First-principles data

- tetragonal VGeSi in I4mm, No. 107: PBE average volume per atom 13.9 Å^3/atom
- monoclinic Ag₄CuNiSn₂ in Pm, No. 6, -1.2% isotropic strain within the (001) plane: MACE-MPA-0 (machine-learned potential) average volume per atom 17.4 Å^3/atom
- orthorhombic Pb₂Zr₂N₃F₃ in Pmmm, No. 47, pressurized to 15 GPa: PBE average volume per atom 13.9 Å^3/atom
- NbWMo2Ge8 in Pmmm: PBEsol average volume per atom 15.1 Å^3/atom
- ZrSiO4 in F-43m: PBEsol average volume per atom 23.3 Å^3/atom; vs measured: ZrSiO4 (I41/amd): volume 10.94 Å³/atom (diffraction)
- cubic MgCdAl₄O₈ in F4̄3m, No. 216, -3% isotropic strain within the (001) plane: SevenNet-0 (machine-learned potential) average volume per atom 10.1 Å^3/atom
- rhombohedral SrTiNi₂Bi₂ in R3m, No. 160, +0.8% isotropic strain within the (0001) plane: PBEsol average volume per atom 22.1 Å^3/atom
- trigonal SnGe₃ in P3̄m1, No. 164, +1.6% isotropic strain within the (0001) plane: RPBE average volume per atom 28.4 Å^3/atom
- rhombohedral Pb₂ZrTiO₆ (lead zirconate titanate 50/50) in R3m, No. 160, +0.5% isotropic strain within the (0001) plane: MACE-MPA-0+D3(BJ) (machine-learned potential) average volume per atom 13.8 Å^3/atom
- CuGaO2 in P4mm: LDA average volume per atom 11.6 Å^3/atom; vs measured: CuGaO2 (R-3m): volume 11.32 Å³/atom (diffraction)
- AlB3As4 in P-43m: PET-OMat-S (machine-learned potential) average volume per atom 16.4 Å^3/atom
- cubic ZnN₂O₆ in Pa3̄, No. 205: PET-MAD-S 1.6+D3(BJ) (machine-learned potential) average volume per atom 11.4 Å^3/atom
- hexagonal TiS (titanium(II) sulfide) in P6₃/mmc, No. 194: PBE average volume per atom 14.9 Å^3/atom; vs measured: volume 15.18 Å³/atom (diffraction)
- cubic Laves phase YIr₂, +0.5% isotropic strain within the (001) plane: PET-MAD-S 1.6 (machine-learned potential) average volume per atom 18.0 Å^3/atom; vs measured: unstrained YIr2 (Fd-3m): volume 17.75 Å³/atom (diffraction)
- tetragonal Pb₂TiSnO₆ in P4mm, No. 99, +1.2% isotropic strain within the (110) plane: PBEsol average volume per atom 13.2 Å^3/atom
- trigonal MoWSe₄ in P3̄m1, No. 164, uniaxial strain ∥ [112̄0]: -1.2%: GFN1-xTB (tight binding) average volume per atom 19.2 Å^3/atom
- trigonal Mo₂Se₃Te in P3m1, No. 156, +2.4% isotropic strain within the (0001) plane: SevenNet-0+D3(BJ) (machine-learned potential) average volume per atom 21.8 Å^3/atom
- trigonal HgZnS₂ in P3m1, No. 156, -2.4% isotropic strain within the (0001) plane: PBEsol average volume per atom 21.5 Å^3/atom
- Pt2Mo-type VNi₂: PBEsol average volume per atom 11.0 Å^3/atom; vs measured: volume 11.57 Å³/atom (diffraction)
- hexagonal GaAlNP in P6̄m2, No. 187: PET-OMAD-S (machine-learned potential) average volume per atom 15.3 Å^3/atom
- tetragonal MoVN₂ in P4/mmm, No. 123: PBEsol average volume per atom 9.2 Å^3/atom
- Zr₂AlC MAX phase, -3% isotropic strain within the (0001) plane: MACE-MPA-0 (machine-learned potential) average volume per atom 16.5 Å^3/atom
- zinc-blende cadmium(II) sulfide, uniaxial strain ∥ [111]: +2%: PBE average volume per atom 26.1 Å^3/atom; vs measured: unstrained CdS (F-43m): volume 24.81 Å³/atom (diffraction)
- orthorhombic Ta₅TiC₆ in Cmmm, No. 65, uniaxial strain ∥ [100]: +1.5%: PET-MAD-S 1.6 (machine-learned potential) average volume per atom 11.1 Å^3/atom
- cubic perovskite neodymium cobaltate: SevenNet-0 (machine-learned potential) average volume per atom 11.0 Å^3/atom; vs measured: volume 10.72 Å³/atom (diffraction)
- MgZnO2 in R-3m, -0.8% uniaxial strain along [1-100]: rev-vdW-DF2 average volume per atom 9.8 Å^3/atom
- Hf2TaS5Se in Cm, +1.5% biaxial strain in the (001) plane: PBE+D3(BJ) average volume per atom 21.4 Å^3/atom
- tetragonal Zn₂SSe in P4̄m2, No. 115, +0.75% isotropic strain within the (110) plane: PBE average volume per atom 22.0 Å^3/atom
- chalcopyrite copper indium ditelluride: PBE average volume per atom 31.3 Å^3/atom; vs measured: volume 29.33 Å³/atom (diffraction)
- B2 ScAg in Pm3̄m, No. 221: PBEsol+U average volume per atom 19.4 Å^3/atom; vs measured: volume 19.86 Å³/atom (diffraction)
- hexagonal MnRuAs in P6̄2m, No. 189, -1% isotropic strain within the (0001) plane: MACE-MPA-0 (machine-learned potential) average volume per atom 14.8 Å^3/atom; vs measured: unstrained MnRuAs (P-62m): volume 14.76 Å³/atom (diffraction)
- rutile SnO2 in P42/mnm, +2% biaxial strain in the (001) plane: MACE-MPA-0 (machine-learned potential) average volume per atom 12.9 Å^3/atom; vs measured: unstrained SnO2 (P42/mnm): volume 11.91 Å³/atom (diffraction)